{"formula": "(100)-oriented monoclinic ordered TiGe0.5Si1.5 surface", "sg": "C2", "case": "4.2 Å film", "xc": "DFT (PBEsol)", "work function [eV]": 4.3}
{"formula": "Mo", "sg": "Im-3m", "case": "(110) surface, 6.7 Å film", "xc": "r2SCAN meta-GGA", "work function [eV]": 4.7, "experiment": "work function 4.95 eV ((110) face)"}
{"formula": "LaPd2Sb2", "sg": "P4/nmm", "case": "(100) surface, 9.2 Å film", "xc": "DFT (PBE)", "work function [eV]": 4.1}
{"formula": "antifluorite Be2B", "sg": "Fm-3m", "case": "(111) surface, 7.9 Å film", "xc": "DFT (PBE)", "work function [eV]": 4.1}
{"formula": "TiMoSi2", "sg": "Pmn21", "case": "(100) surface, 7.9 Å film", "xc": "DFT (PBE)", "work function [eV]": 4.3}
{"formula": "(100)-oriented tetragonal CaPd2Ge2 surface", "sg": "I4/mmm", "case": "8.5 Å film", "xc": "MS2", "work function [eV]": 4.1}
{"formula": "Ag3O4", "sg": "P21/c", "case": "(010) surface, 9.2 Å film", "xc": "DFT-LDA", "work function [eV]": 6.5}
{"formula": "(111)-oriented cubic HfRh3 surface", "sg": "Pm-3m", "case": "9.1 Å film", "xc": "AM05", "work function [eV]": 4.3}
{"formula": "(100)-oriented orthorhombic CoNi2Si6 surface", "sg": "Immm", "case": "5.6 Å film", "xc": "r2SCAN meta-GGA", "work function [eV]": 5.0}
{"formula": "PtAu", "sg": "P-6m2", "case": "(11-20) surface, 4.2 Å film", "xc": "DFT-LDA", "work function [eV]": 5.3}
{"formula": "(010)-oriented monoclinic VCrH surface", "sg": "Cm", "case": "5.8 Å film", "xc": "DFT (PBE)", "remark": "doubtful", "work function [eV]": 3.8}
{"formula": "(010)-oriented orthorhombic ordered NiGe0.5Si0.5 surface", "sg": "Pmc21", "case": "11.5 Å film", "xc": "DFT (PBE)", "work function [eV]": 4.3}
{"formula": "(100)-oriented tetragonal Si3CGe2 surface", "sg": "I-4m2", "case": "5.4 Å film", "xc": "DFT (PBE)", "work function [eV]": 4.9}
{"formula": "InSb", "case": "(110) slab, about 9 Å thick, with N for the outermost Sb", "xc": "r2SCAN meta-GGA", "work function [eV]": 4.6}
{"formula": "(001)-oriented orthorhombic CaAg surface", "sg": "Cmcm", "case": "13.7 Å film", "xc": "DFT (PBEsol)", "work function [eV]": 3.1}
{"formula": "(100)-oriented tetragonal InBi surface", "sg": "P4/nmm", "case": "9.8 Å film", "xc": "RPBE", "work function [eV]": 3.6}